Calculated properties

We ran r2SCAN on LiAuGa (space group P63/mmc) and found that its volume is 16.1 Å3/atom.
When SrThTe4 (space group P21) is calculated with r2SCAN+rVV10, the volume is 32.0 Å3/atom.
When Sr3Mg5Hg6Te2 (space group R-3m) is calculated with r2SCAN+rVV10, the volume is 26.3 Å3/atom.
When AcTe2S (space group Cmcm) is calculated with r2SCAN+rVV10, the volume is 30.3 Å3/atom.
When KB2F7 (space group C2) is calculated with r2SCAN+rVV10, the volume is 14.5 Å3/atom.
When Hf3Si2 (space group P4/mbm) is calculated with r2SCAN, the volume is 17.9 Å3/atom.
We ran r2SCAN on RbNbWO6 (space group Cc) and found that its volume is 15.7 Å3/atom.
When Cs6PdAu4H18 (space group I4/mmm) is calculated with r2SCAN+rVV10, the volume is 18.3 Å3/atom.
When Na2S5 (sodium pentasulfide) (space group R-3) is calculated with r2SCAN, the volume is 28.2 Å3/atom. In experiments on Na2S5 (Pnma), the volume is 23.19 Å³/atom (diffraction).
When Na2NbWO5N (space group Pc) is calculated with r2SCAN, the volume is 11.8 Å3/atom.
We ran r2SCAN on LaSbS3 (space group Pnma) and found that its volume is 25.1 Å3/atom.
We ran HSE06+D3 on Pb3SI3Br (space group P21/m) and found that its volume is 33.3 Å3/atom. When Pb3SI3Br (P21/m) is measured, the volume is 34.20 Å³/atom (293 K, diffraction).
When TlOBr (space group C2/m) is calculated with r2SCAN+rVV10, the volume is 21.0 Å3/atom.
When Pr3InO (space group Pm-3m) is calculated with r2SCAN, the volume is 25.2 Å3/atom. In experiments on it, the volume is 24.73 Å³/atom (120 K, diffraction).
We ran r2SCAN on Li5Al6H4 (space group R-3m) and found that its volume is 11.8 Å3/atom.
We ran r2SCAN on NaTe (space group P63/mmc) and found that its volume is 32.3 Å3/atom.
We ran r2SCAN on Li2Pd2Sn (space group R-3m) and found that its volume is 15.6 Å3/atom.
When Ac3Ge2S3 (space group I4/mmm) is calculated with r2SCAN+rVV10, the volume is 27.8 Å3/atom.
We ran r2SCAN+rVV10 on MgIn2Se4 (space group Fd-3m) and found that its volume is 25.7 Å3/atom.
We ran r2SCAN+rVV10 on Ba2N3 (space group P-1) and found that its volume is 21.8 Å3/atom.
When ZnGaBO4 (space group I-4) is calculated with HSE06, the volume is 10.5 Å3/atom.
When GaF3 (space group R-3c) is calculated with r2SCAN+rVV10, the volume is 11.1 Å3/atom. Experiment gives it a volume of 11.77 Å³/atom (293 K, diffraction).
We ran r2SCAN on TaNbB2O8 (space group I-4m2) and found that its volume is 8.9 Å3/atom.
When Zn2PoO3Cl2 (space group Pna21) is calculated with r2SCAN+rVV10, the volume is 17.4 Å3/atom.